When orthorhombic SiTe₂ (Ibam) is calculated with rev-vdW-DF2, the volume is 34.3 Å³/atom.
We ran PBEsol on elpasolite K₂NaAlF₆ (under biaxial strain of +2% in the (111) plane) and found that its volume is 13.7 Å³/atom. As measured, unstrained K2NaAlF6 (Fm-3m) has a volume of 13.36 Å³/atom (diffraction).